First-principles data

SevenNet-l3i5 (machine-learned potential) run on rhombohedral Al₇P₄As₃ (space group R3m) finished: E_form = -0.58 eV atom⁻¹
PBEsol run on trigonal intermetallic FeCoNi (space group P3m1) finished: average volume per atom = 10.7 Å³/atom
PBE run on trigonal cadmium zinc sulfide CdZn₂S₃ (space group P3m1), neutral S vacancy (site 6 of 6), 36-atom cell, from the pure elements finished: formation energy E_f = 3.08 eV
PBEsol run on orthorhombic ordered Sc₀.₈In₀.₂N (space group Immm) finished: hole effective mass m_h* harmonically averaged over directions = 0.521 mₑ
r²SCAN+rVV10 run on rhombohedral GeBi₂Te₄ (space group R3̄m) (remark: doubtful: it includes the strain energy of another functional's geometry) finished: E_form = -0.20 eV atom⁻¹ [measured: formation enthalpy -114 kJ/mol]
PBEsol run on tetragonal barium manganese phosphide BaMn₂P₂(1 0 1) (space group I4/mmm), 7.2 Å film finished: mean NN distance = 2.415 angstrom, z_max − z_min of the slab's atomic positions = 6.037 angstrom, shortest interatomic contact = 2.216 angstrom
PET-OMAD-S (machine-learned potential) run on B2 AlRh(1 1 0), 10.6 Å film finished: surface energy σ = 1.90 J/m^2
vdW-DF-cx run on orthorhombic intermetallic Zr₂PtNi(0 1 0) (space group Amm2), 6.7 Å film (remark: doubtful: it includes the strain energy of another functional's geometry) finished: surface energy σ = 2.29 J/m^2
r²SCAN+D3(BJ)-ATM run on trigonal Al₆As₅P (space group P31m) finished: average volume per atom = 22.2 Å³/atom
LDA run on 1T-TaSe₂, under -3% of biaxial strain in the (0001) plane finished: electronic DOS in a window of about ±0.4 eV centered on the Fermi energy = 0.435 states/eV per atom
SCAN run on CuPt-type In₀.₅Ga₀.₅As(112̄0), 4.2 Å film finished: IP = 5.34 eV
PBE run on orthorhombic PtSi (space group Pnma), (001) surface, 9.0 Å film finished: surface energy σ = 1.44 J/m^2
rVV10 run on hexagonal ordered Ge₁.₅Si₁.₅N₄ (space group P6̄), neutral N vacancy (next to 1 Ge and 2 Si), 28-atom cell, from the pure elements (remark: doubtful: it includes the strain energy of another functional's geometry) finished: formation energy E_f = 4.17 eV
AM05 run on tetragonal GeSi₂C₂Sn (space group I4̄m2), As dopant on a Sn site, 1 in 5 finished: electronic DOS in a window of about ±0.4 eV centered on the Fermi energy = 0.136 states/eV per atom
HSE06@PBE run on tetragonal ordered RbCl₀.₅I₀.₅(1 1 0) (space group P4/mmm), 14.6 Å film finished: theoretical energy band gap = 4.36 eV
LAK run on alpha-PbF₂(0 1 0), 3.9 Å film finished: IP = 7.11 eV
r²SCAN+rVV10 run on orthorhombic platinum nickel silicide PtNiSi₂(0 1 0) (space group Pmc2₁), 17.4 Å film finished: surface energy σ = 2.51 J/m^2
r2SCAN run on tetragonal thorium technetium silicide ThTc₂Si₂ (space group I4/mmm), neutral Tc vacancy, under +1.6% of biaxial strain in the (001) plane (on the ordered crystal's own axes), 25-atom cell finished: electronic DOS in a window of about ±0.4 eV centered on the Fermi energy = 0.792 states/eV per atom
MACE-MPA-0 (machine-learned potential) run on Ge2Sb2Se3S2 (space group Cm) (remark: doubtful: the cell and its end members may not have kept one structure) finished: enthalpy of mixing ΔH_mix from the Cm end members Ge₂Sb₂Se₅ and Ge₂Sb₂S₅ = 7.487 meV atom⁻¹
PBE+D3(BJ) run on rhombohedral CdHg₄SeTe₄(112̄0) (space group R3m), 4.6 Å film finished: IP = 5.07 eV
r²SCAN+SOC run on Cs2Pb2Cl3IBr2 (space group Pmm2) (remark: doubtful: it includes the strain energy of another functional's geometry) finished: enthalpy of mixing ΔH_mix from the Pmmm end members Cs₂Pb₂Cl₃Br₃ and Cs₂Pb₂Cl₃I₃ = 7.863 meV atom⁻¹
r2SCAN run on orthorhombic scandium zirconium gallium germanide ScZrGa₂Ge₂ (space group Amm2), neutral Ga vacancy (site 1 of 2), 36-atom cell finished: electronic DOS in a window of about ±0.4 eV centered on the Fermi energy = 0.404 states/eV per atom
HSE06 run on monoclinic cadmium zinc mercury telluride Cd₂ZnHgTe₄ (space group Cm) (remark: doubtful: it includes the strain energy of another functional's geometry) finished: enthalpy of mixing ΔH_mix from the Cm end members CdHgTe₂ and CdZnTe₂ = 3.829 meV atom⁻¹
r2SCAN run on α-cristobalite SiO2 (space group P41212), Sb substituting for Si, 12.5% Sb finished: a-axis lattice constant = 5.028 angstrom, lattice constant c = 7.322 angstrom, average distance from the dopant site to its 4 nearest neighbors = 1.964 angstrom, ΔV/V (per-atom volumes) = 6.917 %
PBE0@PBE run on aluminum nitride AlN, (112̄0)-cut slab, about 8 Å thick finished: theoretical minimum direct band gap = 4.644 eV
rev-vdW-DF2 run on triclinic Pd₄TeSeS₆ (space group P1) (remark: doubtful: it relaxed to a cell whose proportions differ from the given one's by over 8%) finished: E_form = -0.34 eV atom⁻¹
LDA run on L10 PtCo (space group P4/mmm) finished: magnetization M = 1.14 μ_B/atom [measured: net moment 1.2 μB/atom]
PBE run on orthorhombic calcium zirconium oxide CaZrO₃ (space group Imma) finished: conduction-band effective mass = 0.70 mₑ
HSE06 run on Sb₂Te₃, neutral Te vacancy (6-fold site) in a sheet, under -2% of biaxial strain in its plane, 45-atom cell (remark: doubtful) finished: net spin magnetisation per cell = 0.000 Bohr magnetons
PBE run on GeSb₂Se₂Te₂, neutral antisite Ge on the Sb sublattice (next to 6 Te) in a sheet, 28-atom cell (remark: doubtful) finished: E_vac − E_F = 5.67 eV
SevenNet-0 (machine-learned potential) run on ordered GaSe₀.₆₂₅S₀.₃₇₅, neutral Ga vacancy (site 1 of 8) in a sheet, 32-atom cell, from the pure elements finished: formation energy E_f = 1.97 eV
r2SCAN run on rhombohedral Zr₂Hf₂CN₃ (space group R3m), B dopant on a N site (next to 6 Zr), 1 in 12 finished: ΔE_sub = 2.45 eV